Simulation summary

Task: estimate the HSE06 result for C (Fd-3m) (+3% biaxial strain in the (110) plane, other dimensions held).
Answer: theoretical smallest direct gap 6.199 eV
When unstrained C (diamond, Fd-3m) is measured, the smallest direct gap is 7.3 eV (298 K).

Q: What does B3LYP give for tetragonal ordered In0.8Al0.2Sb (#119)?
A: The theoretical smallest direct gap is 0.632 eV.

Q: What does LDA give for rhombohedral CsYTe2 (#160) (in the CsBiTe2 lattice)?
A: The theoretical smallest direct gap is 1.759 eV.

Q: What does HSE06+D3(BJ) give for AsSeCl (C2/m)?
A: The theoretical smallest direct gap is 1.840 eV and the hole mass (harmonic mean over directions) is 0.714 m_e.

Task: estimate the BEEF-vdW result for trigonal Zr2CN4 (#164).
Answer: theoretical smallest direct gap 2.330 eV

Q: What does WC give for chalcopyrite MgSiP2 (#122) (uniaxial strain ε = -2.25% along [001])?
A: The theoretical smallest direct gap is 1.059 eV.
Experimentally, unstrained MgSiP2 (chalcopyrite, I-42d) has a band gap of 2.34 eV (UV-vis-NIR transmittance).

Task: estimate the HSE12s result for tetragonal Rb2CsTeH (#123).
Answer: theoretical smallest direct gap 3.080 eV

Task: estimate the M06-SX result for tetragonal In3AsSb2 (#119).
Answer: theoretical smallest direct gap 0.200 eV